Compound	Space group	Case	Functional	Atomic volume [Å³ per atom]	experimental value
BAl2P3	Imm2	-	DFT-PBEsol	17.2	-
c-boron monoarsenide	-	-0.8% biaxial strain in the (111) plane	optB88-vdW	13.8	unstrained BAs (F-43m): volume 13.63 Å³/atom (diffraction)
CuTlSe2	I-42d	-	DFT-r2SCAN	25.7	volume 24.81 Å³/atom (diffraction)
half-Heusler MgCuSn	-	-	DFT-PBEsol	19.4	volume 20.09 Å³/atom (diffraction)
cubic cadmium(II) selenide	F-43m	-	DFT-PBE	29.8	CdSe (P63mc): volume 28.05 Å³/atom (diffraction)
K2S	Fm-3m	-	PET-OMAD-S (machine-learned potential)	32.9	volume 33.65 Å³/atom (diffraction)
HfSiC2	P3m1	-1.6% biaxial strain in the (0001) plane	revPBE	13.3	-
Al	Fm-3m	+2% uniaxial strain along [001]	PET-OMAD-S (machine-learned potential)	16.3	unstrained Al (Fm-3m): volume 16.41 Å³/atom (diffraction)